First-principles data

We ran r²SCAN on zinc thioaluminate (ZnAl₂S₄) in R3m and found that its volume per atom is 19.7 A^3/atom. Measurements on ZnAl2S4 (Fd-3m) find a volume of 17.88 Å³/atom (diffraction).